Simulation summary

inverse Heusler Mn2CoGe, -0.5% uniaxial strain along [001] by DFT (LDA) -> magnetic moment per atom 0.75 Bohr magnetons per atom [measured: unstrained Mn2CoGe (F-43m): saturation moment per atom = 0.7475 μB (polycrystal, 5 K, SQUID)]
Fe2Co2Ni (I4mm, #107) by DFT (LDA) (remark: doubtful) -> magnetic moment per atom 0.48 Bohr magnetons per atom
Fe2Co3Ni3 (P-4m2, #115) by LAK -> magnetic moment per atom 1.63 Bohr magnetons per atom
VSnS4 (P3m1, #156), -2.25% biaxial strain in the (0001) plane by DFT-PBEsol -> magnetic moment per atom 0.17 Bohr magnetons per atom